Calculated properties

spinel CdAl<sub>2</sub>S<sub>4</sub>
functional: LDA
volume: 18.9 Å³/atom
measured: CdAl2S4 (I-4): volume 22.82 Å³/atom (diffraction)

Cs in Fm-3m, cubic
functional: GGA-PBEsol
volume: 109.6 Å³/atom
measured: Cs (Im-3m): volume 111.66 Å³/atom (78 K, diffraction)

La<sub>2</sub>ZrCo<sub>10</sub>Ni<sub>6</sub> in R3m, rhombohedral
functional: GGA-PBE
volume: 13.5 Å³/atom

SnGe<sub>4</sub>Si<sub>7</sub> in Cm, monoclinic, +2.25% uniaxial strain along [010]
functional: r²SCAN
volume: 22.3 Å³/atom

fcc Ir in Fm-3m, cubic
functional: GFN1-xTB (tight binding)
volume: 15.3 Å³/atom
measured: volume 14.15 Å³/atom (diffraction)

CdI2-type FeBr<sub>2</sub>
functional: rev-vdW-DF2
volume: 24.2 Å³/atom
measured: volume 25.63 Å³/atom (293 K, diffraction)

bcc Fe, at 2 GPa
functional: PET-OMat-S (machine-learned potential)
volume: 11.2 Å³/atom
measured: Fe (Im-3m) at ambient pressure: volume 11.70 Å³/atom (8 K, diffraction)

InGaAlSb3 in Imm2, -1% biaxial strain in the (100) plane
functional: GGA-PBEsol
volume: 30.3 Å³/atom

ordered Si<sub>0.1</sub>Ge<sub>0.9</sub> in Imm2, orthorhombic
functional: GGA-PBEsol
volume: 23.1 Å³/atom

ordered ZnS<sub>0.5</sub>Se<sub>0.25</sub>Te<sub>0.25</sub> in P3m1, trigonal, P3m1 order with 30% unlike pairs
functional: PET-MAD-S 1.6+D3(BJ) (machine-learned potential)
volume: 22.1 Å³/atom

Ti2ZrMoSi4 in Pmm2
functional: GGA-PBE
volume: 15.8 Å³/atom

TiMoAl<sub>2</sub> in Pmmm, orthorhombic
functional: MACE-MPA-0 (machine-learned potential)
volume: 15.5 Å³/atom